First-principles data

DFT-PBEsol run on YMnAlS4 in Imma, No. 74 (remark: not the ground state) finished: lattice parameter along the a axis = 7.409 angstrom, unit-cell parameter b = 7.475 angstrom, cell parameter along the c axis = 10.44 angstrom
DFT-PBEsol run on Fe3PtNi4 in I4/mmm, No. 139, Co replacing Pt (CoPt), 1 of 4 replaced finished: lattice parameter along the a axis = 5.020 angstrom, cell parameter along the c axis = 7.149 angstrom, mean dopant-site bond length (CN = 12) = 2.469 angstrom, per-atom volume change ΔV/V0 = -1.628 %
DFT-r2SCAN run on FeSeO3F in P21/c, No. 14 (remark: not the ground state) finished: lattice parameter along the a axis = 5.019 angstrom, unit-cell parameter b = 5.148 angstrom, cell parameter along the c axis = 12.42 angstrom; vs experimental value: a = 4.956 Å (single crystal, 293 K, single-crystal diffraction, on the paper's own axes)
DFT-r2SCAN run on Cd5Zn3Se2Te6 in R3m finished: lattice parameter along the a axis = 4.432 angstrom, cell parameter along the c axis = 87.84 angstrom
r2SCAN+D3(BJ) run on Ta2WS5Se in Cm, No. 8, N replacing S (NS) (site 3 of 3), 1 of 20 replaced finished: lattice parameter along the a axis = 5.690 angstrom, unit-cell parameter b = 9.842 angstrom, cell parameter along the c axis = 6.472 angstrom, mean dopant-site bond length (CN = 3) = 2.017 angstrom, per-atom volume change ΔV/V0 = 0.157 %
DFT-r2SCAN run on Ba2CdSe2F2 in P-4m2, No. 115, S replacing F (SF) (site 1 of 2), 1 of 8 replaced finished: lattice parameter along the a axis = 4.363 angstrom, cell parameter along the c axis = 9.568 angstrom, mean dopant-site bond length (CN = 4) = 2.864 angstrom, per-atom volume change ΔV/V0 = 3.625 %
DFT-r2SCAN run on CuInCl4 in I-4, No. 82 (remark: doubtful: two programs disagree under PBEsol) finished: lattice parameter along the a axis = 5.428 angstrom
r2SCAN+D3(BJ) run on NbI5 in P21/c, No. 14 finished: lattice parameter along the a axis = 10.76 angstrom, unit-cell parameter b = 6.508 angstrom, cell parameter along the c axis = 14.10 angstrom, conventional-cell β = 109.8 deg; vs experimental value: a = 10.58, b = 6.58, c = 13.88 Å (on the paper's own axes)
DFT-r2SCAN run on Sc4SiS3 in I4/mmm, No. 139, Se replacing S (SeS) (site 1 of 2), 1 of 12 replaced finished: lattice parameter along the a axis = 5.291 angstrom, cell parameter along the c axis = 10.63 angstrom, mean dopant-site bond length (CN = 6) = 2.716 angstrom, per-atom volume change ΔV/V0 = 0.929 %
DFT-r2SCAN run on NbAu2 in P6/mmm, No. 191, Ni replacing Au (NiAu), 1 of 18 replaced finished: lattice parameter along the a axis = 4.636 angstrom, cell parameter along the c axis = 2.733 angstrom, mean dopant-site bond length (CN = 11) = 2.802 angstrom, per-atom volume change ΔV/V0 = -1.477 %
r2SCAN+D3(BJ) run on SrBi2O4 in R-3m, No. 166 finished: lattice parameter along the a axis = 3.967 angstrom, cell parameter along the c axis = 29.52 angstrom
DFT-r2SCAN run on BaSrBiAt in R3m finished: lattice parameter along the a axis = 5.056 angstrom, cell parameter along the c axis = 24.85 angstrom